La6UO12 (R-3): theory against experiment

Lattice constant c
- lab: 9.982 Å (diffraction)
- calculated, DFT (r2SCAN): 9.993 Å
- calculated, DFT-PBEsol: 9.909 Å

Lattice constant a
- lab: 10.468 Å (diffraction)
- calculated, DFT (r2SCAN): 10.48 Å
- calculated, DFT-PBEsol: 10.39 Å

Volume
- lab: 16.62 Å³/atom (diffraction)
- calculated, hybrid DFT (HSE06): 16.53 Å³/atom
- calculated, LDA+SOC: 15.84 Å³/atom
- calculated, DFT (r2SCAN): 16.67 Å³/atom
- calculated, PET-MAD-S 1.6+D3(BJ) (machine-learned potential): 16.32 Å³/atom
- calculated, DFT-PBEsol: 16.25 Å³/atom
- calculated, MACE-MPA-0 (machine-learned potential): 16.83 Å³/atom
- calculated, r2SCAN+rVV10: 16.51 Å³/atom